{"compound": "Al₂FeSn₄O", "space_group": "P-3m1", "method": "HSE06 hybrid DFT", "computed Eg [eV]": 0.00}
{"compound": "IrFe₄Ti", "space_group": "F-43m", "system": "UUDD spin arrangement", "method": "DFT (PBEsol)", "computed Eg [eV]": 0.00}
{"compound": "C₂₄H₁₂B₂N₄S₄", "space_group": "P-1", "system": "P = 2 GPa", "method": "DD-r²SCANH", "remark": "doubtful: the k-mesh, or the interpolation on it, may be too coarse", "computed Eg [eV]": 1.26}
{"compound": "Al₄AgCo₃", "space_group": "Im-3m", "method": "PBEsol+SOC", "computed Eg [eV]": 0.00}
{"compound": "B₄BiAsSb₂", "space_group": "Amm2", "system": "+1.6% equibiaxial strain in (001), other strain components zero", "method": "GW (G0W0 from HSE06)", "computed Eg [eV]": 1.02}
{"compound": "Co3Ni", "space_group": "R-3m", "system": "+1.5% biaxial strain in the (0001) plane", "method": "LDA+SOC", "computed Eg [eV]": 0.00}
{"compound": "Ga₃SbSTe₅", "space_group": "R3m", "method": "HSE06+D3(BJ)", "computed Eg [eV]": 0.00}
{"compound": "K2CuC2O6", "space_group": "Fdd2", "system": "at 3 GPa", "method": "HISS", "computed Eg [eV]": 5.02}
{"compound": "PbRhO3", "space_group": "P63/mmc", "method": "WC", "computed Eg [eV]": 0.00}
{"compound": "C₁₂H₁₂S₄", "space_group": "P2₁/c", "method": "HSE06+D3(BJ)", "remark": "doubtful: the cell isn't fully relaxed", "computed Eg [eV]": 2.37}
{"compound": "AlGa₄BN₆", "space_group": "R3", "method": "HLE17", "computed Eg [eV]": 3.18}
{"compound": "Pt₃SnS₃Se₅", "space_group": "Pm", "system": "(001) biaxial strain, ε = -1%", "method": "rev-vdW-DF2", "remark": "doubtful: the gap is so narrow that the bands may be crossed or inverted", "computed Eg [eV]": 0.06}
{"compound": "ZnS", "space_group": "P3m1", "system": "(10-10) biaxial strain, ε = -1%", "method": "r2SCAN meta-GGA", "computed Eg [eV]": 2.76, "lab value": "unstrained ZnS (phase not stated): band gap 3.6 eV (300 K)"}
{"compound": "ordered Ge₁.₅Si₁.₅N₄", "space_group": "R3", "system": "-3% uniaxial strain parallel to [0001]", "method": "LC-ωPBE", "remark": "doubtful: the step to a band edge, which was taken from another method's bands, may not hold here", "computed Eg [eV]": 10.47}
{"compound": "GeSe2", "space_group": "I-42d", "system": "-1.5% biaxial strain in the (110) plane, other dimensions held", "method": "HSE06 hybrid DFT", "computed Eg [eV]": 2.57, "lab value": "unstrained GeSe2 (amorphous): optical gap 2.1 eV (298 K)"}
{"compound": "cubic Mn3Ga", "space_group": "Fm-3m", "method": "HISS", "computed Eg [eV]": 0.00, "lab value": "Mn3Ga (tetragonal DO22, I4/mmm): band gap 0 eV (a metal, no gap)"}
{"compound": "Rb2LaReN4", "space_group": "I-4", "method": "HSE06 hybrid DFT", "computed Eg [eV]": 2.92}
{"compound": "C₁₀H₆Te₂", "space_group": "P-1", "method": "DFT-LDA", "computed Eg [eV]": 2.04}
{"compound": "M-NbGdO₄", "method": "HSE06 hybrid DFT", "computed Eg [eV]": 5.13, "lab value": "optical gap 4.93 eV (from a fit that allows for excitons, at an unstated temperature, by diffuse reflectance, on a powder)"}
{"compound": "ordered Sn₀.₅Ge₀.₅Se₀.₁₂₅S₀.₁₂₅Te₀.₇₅", "space_group": "Pm", "system": "+2% equibiaxial strain in (001), other strain components zero", "method": "HSE06 hybrid DFT", "computed Eg [eV]": 0.76}
{"compound": "1T-TiSe₂", "system": "+1.5% uniaxial strain parallel to [11-20]", "method": "MGGAC", "computed Eg [eV]": 0.00, "lab value": "unstrained TiSe2 (P-3m1): band gap 0.07 eV"}
{"compound": "Cu₃AgSr₄", "space_group": "Pmm2", "system": "+0.5% uniaxial strain parallel to [100]", "method": "r2SCAN meta-GGA", "computed Eg [eV]": 0.00}
{"compound": "MnPdP", "space_group": "P-62m", "system": "spins parallel", "method": "AM05", "computed Eg [eV]": 0.00}
{"compound": "TlY₂RbSe₄", "space_group": "P-6m2", "system": "(11-20) biaxial strain, ε = +2%", "method": "LAK", "computed Eg [eV]": 2.32}
{"compound": "Fe7Co", "space_group": "I4/mmm", "method": "DFT (PBEsol)", "computed Eg [eV]": 0.00}
{"compound": "Sc₂MgS₄", "space_group": "R-3m", "method": "HSE06+D3", "computed Eg [eV]": 2.78, "lab value": "Sc2MgS4 (Fd-3m): band gap 3.0 eV (powder, 300 K, optical)"}
{"compound": "gamma-CuTi-type AgTi", "system": "+1.6% uniaxial deformation along [110], cell otherwise fixed", "method": "HSE06 hybrid DFT", "computed Eg [eV]": 0.00}
{"compound": "RhK₃O₄", "space_group": "I4/mmm", "method": "HSE06 hybrid DFT", "remark": "doubtful", "computed Eg [eV]": 0.88}
{"compound": "C56H62Sn2", "space_group": "P-1", "method": "DD-r²SCANH", "computed Eg [eV]": 2.63}
{"compound": "Ga₃B₃As₄Sb₂", "space_group": "P3m1", "system": "-3.6% equibiaxial strain in (0001), other strain components zero", "method": "DFT-LDA", "computed Eg [eV]": 0.00}
{"compound": "TaKO₂", "space_group": "R3m", "method": "DD-r²SCANH", "computed Eg [eV]": 2.42}
{"compound": "Mn₂Na₃SbO₆", "space_group": "C2/m", "method": "r2SCAN meta-GGA", "remark": "doubtful: two programs disagree under PBEsol", "computed Eg [eV]": 1.23}